{"formula": "orthorhombic Mg2GeO4", "sg": "No. 36", "case": "at 5 GPa", "experiment": "Mg2GeO4 (Fd-3m) at ambient pressure: refractive index 1.769 (powder, at 589 nm, grain immersion in white light)", "xc": "N12", "mean high-frequency relative permittivity": 3.425, "n_avg (long-wavelength limit, mean over directions)": 1.851}
{"formula": "triclinic Au4Se4IBr3", "sg": "No. 1", "xc": "r²SCAN", "remark": "doubtful", "mean high-frequency relative permittivity": 8.662, "n_avg (long-wavelength limit, mean over directions)": 2.943}
{"formula": "monoclinic Cu2SiS3", "case": "+2.4% uniaxial strain along [001]", "xc": "PBEsol", "remark": "doubtful", "mean high-frequency relative permittivity": 9.642, "n_avg (long-wavelength limit, mean over directions)": 3.105}
{"formula": "tetragonal Na2CaMgAs2", "sg": "No. 115", "xc": "N12", "remark": "doubtful", "mean high-frequency relative permittivity": 8.568, "n_avg (long-wavelength limit, mean over directions)": 2.927}
{"formula": "rhombohedral KRb2Ag3Sb2", "sg": "No. 166", "xc": "r²SCAN", "mean high-frequency relative permittivity": 7.049, "n_avg (long-wavelength limit, mean over directions)": 2.655}
{"formula": "monoclinic GaSi3C3N", "sg": "No. 6", "xc": "AM05", "mean high-frequency relative permittivity": 6.744, "n_avg (long-wavelength limit, mean over directions)": 2.597}
{"formula": "trigonal Rb2LiAlH6", "sg": "No. 164", "xc": "PBEsol", "mean high-frequency relative permittivity": 3.290, "n_avg (long-wavelength limit, mean over directions)": 1.814, "refractive index difference ne − no": 0.042}
{"formula": "monoclinic BaSr2Zn3O6", "sg": "No. 5", "xc": "r²SCAN", "mean high-frequency relative permittivity": 3.723, "n_avg (long-wavelength limit, mean over directions)": 1.929}
{"formula": "tetragonal K3InBr4", "sg": "No. 139", "case": "+2.4% biaxial strain in the (001) plane", "xc": "PBEsol", "mean high-frequency relative permittivity": 3.398, "n_avg (long-wavelength limit, mean over directions)": 1.843}
{"formula": "monoclinic CsKPb2O3", "sg": "No. 5", "xc": "r²SCAN", "mean high-frequency relative permittivity": 4.360, "n_avg (long-wavelength limit, mean over directions)": 2.088}
{"formula": "trigonal HfTiGe2C4", "sg": "No. 156", "xc": "PBEsol", "remark": "doubtful", "mean high-frequency relative permittivity": 13.00, "n_avg (long-wavelength limit, mean over directions)": 3.606}
{"formula": "rhombohedral Ag2CaSnCl6", "sg": "No. 146", "case": "on the lattice of Ag2PbSnCl6", "xc": "AK13", "mean high-frequency relative permittivity": 3.066, "n_avg (long-wavelength limit, mean over directions)": 1.751, "refractive index difference ne − no": -0.058}